## ZrO2, (010) film, about 8 Å thick
TPSS results
calculated band gap: 2.19 eV

## WMo3SSe7 (P3m1, #156), Br atom occupying a Se lattice site (site 1 of 7), on 1 of 21 sublattice sites
PBE+D3(BJ) results
substitution energy: 1.02 eV

## ReO3-type aluminum trifluoride
r²SCAN results
remark: doubtful
hole mass (harmonic mean over directions): 2.226 m_e

## Ti2AlC MAX phase (P63/mmc), Ge substituting for Al, 12.5% Ge
GGA-PBEsol results
lattice constant a: 3.040 Å
lattice constant c: 13.54 Å
mean distance from the doped site to its 12 nearest neighbours: 2.932 Å
change in volume per atom: -0.695 %

## CoNiSi4 (Pmmn, #59), Ga atom occupying a Si lattice site (10-fold site), on 1 of 16 sublattice sites
GGA-PBEsol results
lattice constant a: 3.789 Å
lattice constant b: 5.359 Å
lattice constant c: 7.549 Å
mean distance from the doped site to its 10 nearest neighbours: 2.552 Å
change in volume per atom: 1.017 %

## Sn4Pt4S8Te7Se (P3m1)
PBE+D3(BJ) results
density: 7.560 g/cm³
mean distance to the nearest neighbour: 2.639 Å
lattice constant a: 7.735 Å
lattice constant c: 10.53 Å
mean distance from Se to its 3 nearest neighbours: 2.508 Å
mean distance from Te to its 3 nearest neighbours: 2.781 Å

## MgZn2Te3 (Imm2, #44)
GGA-PBEsol results
lattice constant a: 4.356 Å
lattice constant b: 13.14 Å
lattice constant c: 6.215 Å

## SnC (tin carbide) (P6_3mc, #186), P atom occupying a C lattice site (site 1 of 2), on 1 of 16 sublattice sites
GGA-PBEsol results
calculated widest gap near the Fermi level: 0.535 eV
calculated gap between filled and empty levels: 0.000 eV

## MgZn3O4 (P3m1), F substituting for O (site 2 of 4), 1 in 16
GGA-PBEsol results
lattice constant a: 3.265 Å
lattice constant c: 10.44 Å
mean distance from the doped site to its 4 nearest neighbours: 2.152 Å
change in volume per atom: 1.821 %

## FeB-type titanium monosilicide
DFT-LDA results
remark: doubtful: it includes the strain energy of another functional's geometry
formation energy: -0.85 eV/atom
measured: formation enthalpy -39.2 kcal/mol (orthorhombic)

## GaAl3As3Bi (R3m, #160), (11-20) surface plane, slab thickness = 8.3 Å
r²SCAN results
ionization potential: 5.05 eV

## Al5InAs2P4 (P1)
HSE results
calculated band gap: 2.15 eV

## ordered Sn0.2Si0.7Ge0.1 (Cm, #8)
r²SCAN results
electron effective mass: 0.28 m_e

## ordered GaTe0.25Se0.75 (P3m1, #156), Sb atom occupying a Te lattice site, on 1 of 4 sublattice sites
PBE+D3 results
remark: doubtful
net spin moment of the cell: 0.333 μB
largest spin moment on one atom: 0.130 μB

## WTiIr2O8 (Immm, #71)
GGA-PBE results
density of states within about 0.4 eV of the Fermi level: 0.336 states/eV per atom

## rock salt europium(II) oxide, (001) surface plane, slab thickness = 5.1 Å
DFT-LDA results
largest spin moment on one atom: 7.090 μB

## GeBiSbTe4 (Cm, #8), nanosheet, 1L
rev-vdW-DF2 results
cleavage energy: 0.36 J/m2

## NaTl-type LiCd (Fd-3m, #227), (111) surface plane, slab thickness = 11.5 Å
LDA (VWN) results
density of states within about 0.2 eV of the Fermi level: 0.461 states/eV per atom

## Ge2SSe (Pmn21), neutral S-on-Se antisite, 32-atom cell, from the pure elements
PET-OMat-S (machine-learned potential) results
remark: doubtful: it includes the strain energy of another functional's geometry
formation energy: -0.11 eV

## CuSe (F-43m), (110) surface, 7.6 Å film
PBE+D4 results
work function: 5.66 eV

## stishovite (silicon dioxide), N atom occupying an O lattice site, 25% N-doped
WC results
calculated widest gap near the Fermi level: 3.087 eV
calculated gap between filled and empty levels: 0.000 eV
measured: undoped SiO2 (P42/mnm): optical gap 8.75 eV (single crystal, 290 K, optical absorption threshold)

## KSn2AsBr2 (P-6m2), (11-20) surface, 8.3 Å film
SCAN results
electron affinity: 3.50 eV

## PtPdTe4 (P2_1/c, #14), (001) surface plane, slab thickness = 9.9 Å
GGA-PBEsol results
work function: 4.52 eV

## Bi2Te3 (bismuth(III) telluride), nanosheet
GGA-PBEsol results
ionization potential: 5.39 eV